Q: What does r2SCAN give for LiBe2BO4 (space group Pmn21, #31)?
A: The formation enthalpy is -2.76 eV atom⁻¹.

Q: What does r2SCAN+rVV10 give for iron carbodiimide (space group P63/mmc, #194)?
A: The V/N is 10.1 Å3/atom.
As measured, it has a volume of 10.87 Å³/atom (293 K, diffraction).

Q: What does PBE give for Ti6InBi (space group Pm-3, #200)?
A: The maximum atomic magnetic moment μ_max is 0.13 μB, the magnetization is 0.09 T, the abs((N_↑ − N_↓)/(N_↑ + N_↓)) at EF is 12 % and the energetic preference for ferromagnetism over the lowest-lying alternative ordering is 1 meV per magnetic atom.

Task: estimate the PBEsol+DMFT at 600 K with no U on the anions, paramagnetic result for LaNiO3 (space group R-3c, #167) (double counting: following, kelvin: 600).
Answer: gap in the paramagnetic DMFT spectral function 0.2 eV, largest dynamically screened local magnetic moment along a single axis in the paramagnetic phase (DMFT) 1.3 μB and maximum instantaneous local moment along a single axis (DMFT) 1.60 μB
As measured, LaNiO3 (R-3c) has a band gap of 0 eV (a metal, no gap).